r²SCAN gives SnFe$_{4}$V$_{3}$ (space group I4/mmm) a site magnetic moment (max.) of 2.42 Bohr magnetons, a magnetic polarization J of 0.50 T and a spin polarization ratio at the Fermi energy (absolute value) of 29 %.

r²SCAN gives NH4MnAs3S6 (space group R3) a site magnetic moment (max.) of 4.32 Bohr magnetons, a magnetic polarization J of 0.00 T and an energy change from FM to the most stable non-FM ordering of -2 meV per magnetic atom.

HSE gives Hg$_{2}$Pu (space group P6/mmm) a site magnetic moment (max.) of 5.51 Bohr magnetons and a magnetic polarization J of 0.00 T.

r²SCAN gives LaFeTcO6 (space group P1) a site magnetic moment (max.) of 3.76 Bohr magnetons, a magnetic polarization J of 0.41 T, a spin polarization ratio at the Fermi energy (absolute value) of 100 % and an energy change from FM to the most stable non-FM ordering of 111 meV per magnetic atom.

r²SCAN+U gives Y3Fe5O12 (space group Ia-3d) a site magnetic moment (max.) of 3.98 Bohr magnetons, a magnetic polarization J of 0.24 T and an energy change from FM to the most stable non-FM ordering of -191 meV per magnetic atom. As measured, it has an ordered moment of 3.75 μB (garnet, for Fe, octahedral (a) site, polarized neutron diffraction) and a saturation magnetisation of 0.18 T (garnet).

r²SCAN+U predicts that Li$_{2}$MnSiO$_{4}$ (lithium manganese silicate) (space group P2$_{1}$) has a site magnetic moment (max.) of 4.03 Bohr magnetons, a magnetic polarization J of 0.00 T and an energy change from FM to the most stable non-FM ordering of -26 meV per magnetic atom.

r²SCAN gives NiK$_{2}$Cs$_{2}$O$_{4}$ (space group Pmmn) (remark: the magnetic order is undecided) a site magnetic moment (max.) of 1.96 Bohr magnetons, a magnetic polarization J of 0.24 T and an energy change from FM to the most stable non-FM ordering of 0.7 meV per magnetic atom.

r²SCAN+U gives Fe$_{3}$Co$_{2}$K$_{5}$O$_{10}$ (space group I$\bar{4}$) a site magnetic moment (max.) of 3.68 Bohr magnetons, a magnetic polarization J of 0.08 T and an energy change from FM to the most stable non-FM ordering of -311 meV per magnetic atom.

r²SCAN+U gives Cr$_{2}$MnO$_{5}$ (space group Cc) a site magnetic moment (max.) of 2.64 Bohr magnetons, a magnetic polarization J of 0.00 T and an energy change from FM to the most stable non-FM ordering of -18 meV per magnetic atom.

GGA-PBE gives MnMgSi$_{2}$N$_{4}$ (space group Pc) a site magnetic moment (max.) of 3.64 Bohr magnetons, a magnetic polarization J of 0.00 T and an energy change from FM to the most stable non-FM ordering of -274 meV per magnetic atom.

r²SCAN+U+rVV10 gives RuMnCl$_{6}$ (space group R3) a site magnetic moment (max.) of 4.41 Bohr magnetons and a magnetic polarization J of 0.00 T.

GGA-PBE gives Ta$_{2}$Hf$_{3}$Fe$_{2}$O$_{13}$ (space group C2/m) a site magnetic moment (max.) of 3.29 Bohr magnetons, a magnetic polarization J of 0.00 T and an energy change from FM to the most stable non-FM ordering of -35 meV per magnetic atom.

r²SCAN predicts that Fe$_{3}$LiO$_{5}$ (space group P2$_{1}$) has a site magnetic moment (max.) of 3.49 Bohr magnetons, a magnetic polarization J of 0.00 T and an energy change from FM to the most stable non-FM ordering of -421 meV per magnetic atom.

r²SCAN gives TcMgCu$_{2}$O$_{4}$ (space group C2/c) a site magnetic moment (max.) of 1.66 Bohr magnetons, a magnetic polarization J of 0.00 T and an energy change from FM to the most stable non-FM ordering of -10 meV per magnetic atom.

r²SCAN gives CoLaK$_{8}$ (space group P$\bar{3}$m1) a site magnetic moment (max.) of 1.81 Bohr magnetons, a magnetic polarization J of 0.03 T and a spin polarization ratio at the Fermi energy (absolute value) of 10 %.

r²SCAN gives Mn$_{2}$La$_{2}$O$_{2}$S$_{3}$ (space group I$\bar{4}$m2) a site magnetic moment (max.) of 4.11 Bohr magnetons, a magnetic polarization J of 0.00 T and an energy change from FM to the most stable non-FM ordering of -159 meV per magnetic atom.

r²SCANh predicts that CrF$_{2}$ (chromium(II) fluoride) (space group P2$_{1}$/c) has a site magnetic moment (max.) of 3.11 Bohr magnetons, a magnetic polarization J of 0.00 T and an energy change from FM to the most stable non-FM ordering of -1 meV per magnetic atom. Experiment gives CrF2 (P21/c) an ordered moment of 3.96 μB (distorted rutile, for Cr).

HSE predicts that Cs3Co2O5 (space group P212121) has a site magnetic moment (max.) of 2.99 Bohr magnetons, a magnetic polarization J of 0.06 T and an energy change from FM to the most stable non-FM ordering of -192 meV per magnetic atom.

r²SCAN+U+rVV10 predicts that Fe$_{5}$O$_{3}$Cl$_{9}$ (space group Amm2) has a site magnetic moment (max.) of 3.94 Bohr magnetons, a magnetic polarization J of 0.00 T and an energy change from FM to the most stable non-FM ordering of -52.2 meV per magnetic atom.

PBE+U predicts that Fe$_{2}$O$_{5}$P (space group C2/c) has a site magnetic moment (max.) of 3.86 Bohr magnetons, a magnetic polarization J of 0.00 T and an energy change from FM to the most stable non-FM ordering of -77 meV per magnetic atom. Measurements on Fe2O5P (Pnma) find an ordered moment of 4.22 μB (for Fe, the larger of two iron sites, at 12.1 K).

r²SCAN+rVV10 gives V$_{2}$CsHS$_{2}$ (space group P4/mmm) a site magnetic moment (max.) of 1.65 Bohr magnetons, a magnetic polarization J of 0.00 T and an energy change from FM to the most stable non-FM ordering of -406 meV per magnetic atom.

r²SCAN+U predicts that CrAs2O7 (space group P-1) has a site magnetic moment (max.) of 1.72 Bohr magnetons, a magnetic polarization J of 0.17 T and an energy change from FM to the most stable non-FM ordering of 2 meV per magnetic atom.

r²SCAN+U gives Co$_{2}$Ba$_{2}$O$_{5}$ (space group C2/c) a site magnetic moment (max.) of 2.64 Bohr magnetons, a magnetic polarization J of 0.00 T and an energy change from FM to the most stable non-FM ordering of -211 meV per magnetic atom.

r²SCAN predicts that ZnCu$_{2}$Mn (space group F$\bar{4}$3m) has a site magnetic moment (max.) of 3.78 Bohr magnetons, a magnetic polarization J of 0.88 T, a spin polarization ratio at the Fermi energy (absolute value) of 29 % and an energy change from FM to the most stable non-FM ordering of 90 meV per magnetic atom.